Ba3Bi2(PO4)4 (C2/c): calculated and measured properties

Volume: lab: 14.60 Å³/atom (diffraction) | calculated: r²SCAN 14.8 Å³/atom; HSE06 15.01 Å³/atom